First-principles data

## trigonal RbRaF6 [P3, no. 143]
r2SCAN+SOC results
atomic volume: 17.5 Å3/atom

## orthorhombic ZrO5 [Cmcm, no. 63]
r2SCAN+D3(BJ) results
atomic volume: 13.2 Å3/atom

## hexagonal Pt2Al3 [P6_3/mmc, no. 194]
LDA results
atomic volume: 16.7 Å3/atom

## tetragonal ScTiCoZn [P4mm, no. 99]
PBEsol results
atomic volume: 15.1 Å3/atom

## tetragonal Sr2TaO4 [I4/mmm, no. 139]
SCAN+rVV10 results
atomic volume: 14.4 Å3/atom

## MgZnO2 [P3m1], -1.5% uniaxial strain along [11-20]
PET-OMAD-S (machine-learned potential) results
atomic volume: 11.8 Å3/atom

## trigonal Ca2PbCl6 [P-31m, no. 162]
PBEsol+D3(BJ) results
atomic volume: 26.6 Å3/atom

## rhombohedral CdHgZn3Se5 [R3m, no. 160]
LDA results
atomic volume: 24.4 Å3/atom

## monoclinic Ge5S7 [C2/m, no. 12]
MACE-MPA-0 (machine-learned potential) results
atomic volume: 22.1 Å3/atom

## triclinic Mg2Cd2ZnS5 [P1, no. 1], P1 chemical order, 55% hetero-pairs
r2SCAN results
atomic volume: 23.0 Å3/atom

## tetragonal Co2WSi3 [P-4m2, no. 115]
PBEsol results
atomic volume: 13.3 Å3/atom

## tetragonal TaNi4Al5 [P4/mmm, no. 123], (001) in-plane biaxial strain of +1.5%
PBEsol results
atomic volume: 12.8 Å3/atom

## triclinic C5H4N2O3S2 [P-1, no. 2], external pressure of 2 GPa
HSE06+D3 results
atomic volume: 10.1 Å3/atom
experiment: C5H4N2O3S2 (P-1) at ambient pressure: volume = 11.38 Å³/atom (293 K, diffraction)

## PdNi2Cd [P4/mmm]
r2SCAN results
atomic volume: 13.9 Å3/atom

## tetragonal HfZrAg [I4mm, no. 107]
MACE-MPA-0 (machine-learned potential) results
atomic volume: 21.1 Å3/atom

## tetragonal TiAu4 [I4/m, no. 87], (001) in-plane biaxial strain of +2%
EAM (force field) results
atomic volume: 17.5 Å3/atom

## hexagonal ZrCu2Sn [P6_3/mmc, no. 194], (0001) in-plane biaxial strain of -2.4%
r2SCAN results
atomic volume: 16.4 Å3/atom

## cubic HfCu4Zn [F-43m, no. 216]
r2SCAN results
atomic volume: 13.5 Å3/atom

## cubic NiSeO [P2_13, no. 198]
BEEF-vdW results
atomic volume: 13.5 Å3/atom

## rhombohedral Rb2K2MgP2 [R-3m, no. 166]
PBEsol+D3 results
atomic volume: 36.8 Å3/atom

## CoAg2Cu3Sn6 [P3m1]
MACE-MPA-0 (machine-learned potential) results
atomic volume: 20.4 Å3/atom

## monoclinic SrCa5Pt3Li3 [Cm, no. 8], external pressure of 2 GPa
HSE06 results
atomic volume: 26.8 Å3/atom

## MgAgInSe2S [P1], P1 order with 56% unlike pairs
HSE06 results
atomic volume: 26.4 Å3/atom

## rhombohedral CdBe4SSe4 [R3m, no. 160]
HSE06 results
atomic volume: 18.5 Å3/atom